Simulation summary

formula	space group	case	lab value	method	remark	result
ordered Ba0.25Sr0.75O2	Cmmm	-	-	r2SCAN+rVV10	-	compression modulus 88 GPa
LaSrSiO3N	Pnma	-	-	r²SCAN	-	compression modulus 118 GPa
AgPd14CsBS2	P1	-	-	r²SCAN	-	formation energy from the elements -0.23 eV per atom
AlCoFeTi	F-43m	-	-	r2SCAN+rVV10	-	formation energy from the elements -0.47 eV per atom
Y2CsAsTe2	P-3m1	-	-	r2SCAN+rVV10	-	cell volume per atom 33.2 Å³/atom
cubic Ni4N (100) surface	-	-	-	r²SCAN	on the Ni side of (100), with the saddle 0.24 eV below the gas	energy barrier for dissociating gaseous H2O on the surface (r²SCAN) 0.00 eV
AgSmSrBaO5	Pmc2_1	-	-	HSE06	4f levels left out	calculated Eg^dir 2.58 eV; calculated band gap in the presence of spin-orbit coupling 2.42 eV
Mn8Zn7Mg20O35	R-3	-	-	r²SCAN	-	formation energy from the elements -2.44 eV per atom
Na6O(SO4)2	Fm-3m	-	-	PBEsol	-	modulus of elasticity in shear 22 GPa; Young's modulus E 56 GPa
NiScAs	F-43m	temperature: 300	-	Boltzmann equation in PET-MAD, on a structure that the potential relaxed and DFT didn't	-	wave-like tunneling fraction of κL at room temperature from the Boltzmann transport equation with a machine learning potential 0.75 %; four-phonon scattering fraction for heat-carrying phonons at room temperature (BTE, MLIP) 11.0 %; MFP below which phonons contribute 50% of κ_lat at room temperature (ML potential, BTE) 28.4 nm; phonon thermal conductivity along a at room temperature from the BTE with MLIP force constants 10.25 W/(m·K); phononic thermal conductivity κph parallel to the crystallographic b axis at room temperature from the BTE with a machine learning potential (MLP) 10.25 W/(m·K); lattice thermal conductivity along [001] at room temperature obtained by solving the BTE with MLIP force constants 10.25 W/(m·K)
Al20Ga6NiNa2O41	Cm	-	-	r²SCAN	-	largest atom-resolved magnetic moment 1.62 Bohr magnetons; magnetisation μ0M 0.00 T; FM stabilisation energy against the most favourable competing order -3 meV per magnetic atom
Se2S7	P3_1	-	-	r2SCAN+rVV10	-	total magnetic moment per atom 0.00 μB per atom
Ti2YCeLa2O10	Pmn2_1	-	-	r²SCAN	the magnetic order is undecided	total magnetic moment per atom 0.06 μB per atom
VTa2B6	P6/mmm	-	-	PBEsol	-	formation energy from the elements -0.73 eV per atom
NdTlO3	Ibca	-	-	HSE06	4f levels left out	calculated VBM–CBM gap 2.26 eV
Na2VP2O8	P-3	-	Na2VP2O8 (P21/c): volume = 12.26 Å³/atom (diffraction)	r2SCAN+U	-	cell volume per atom 12.7 Å³/atom
Cd2Nd2Ba2H	I4/mmm	-	-	r2SCAN+rVV10	-	compression modulus 30 GPa
Co12Hg2Si16O41Cl8	Cm	-	-	r2SCAN+U+rVV10	-	compression modulus 48 GPa
Hf4CsO7N	Cm	-	-	r²SCAN	-	compression modulus 137 GPa
Tb6PtBr10	P-1	-	-	the study of doping limits (r2SCAN+rVV10, against HSE06's band edges)	-	E_pin(p-type) − E_VBM -0.70 eV
TlZrSc2P2S2	R-3m	-	-	r²SCAN	-	density 5.10 g/cm^3; energy relative to competing phases 9 meV per atom; cohesive energy per atom 5.17 eV per atom; electronic DOS g(EF) 0.20 per eV per atom
Pd16Zr6Si7	R3m	-	-	r²SCAN	-	modulus of elasticity in shear 52 GPa; Young's modulus E 142 GPa
Ni2Y5Lu2 (100) surface	C2/c	-	-	r²SCAN	-	r2SCAN molecular adsorption energy of CH4 -0.13 eV
Pt5Ga3	Pbam	(201) surface	-	r²SCAN	-	work function φ 5.07 eV
D019 Rh3Mo	P6_3/mmc	-	volume = 14.02 Å³/atom (diffraction)	r²SCAN	-	cell volume per atom 14.0 Å³/atom
Zn7OsW8O32	P2	-	-	r2SCAN+U	-	formation energy from the elements -2.00 eV per atom
Ir6Mg5CuCa12O36	P-1	-	-	r²SCAN	-	calculated VBM–CBM gap 0.26 eV
Ni2Co9Si26	P-3m1	-	-	r²SCAN	-	density 4.68 g/cm^3; energy relative to competing phases 38 meV per atom; cohesive energy per atom 5.01 eV per atom; electronic DOS g(EF) 0.29 per eV per atom
BC9N2	Cm	-	-	r2SCAN+rVV10	-	density 2.27 g/cm^3; cohesive energy per atom 7.21 eV per atom; electronic DOS g(EF) 0.076 per eV per atom
Au4AlS2	P-3	-	-	r²SCAN	-	cell volume per atom 17.8 Å³/atom
CuSr2O2I2	I4/mmm	-	-	r2SCAN+U+rVV10	-	compression modulus 37 GPa
Re5In3Rb2O20	C2/c	-	-	r²SCAN	-	compression modulus 19 GPa